Calculated properties

[r2SCAN] Nb2O5 (I4/m): cell volume per atom = 16.1 Å3/atom [experiment: Nb2O5 (C2/c): volume 11.91 Å³/atom (diffraction)]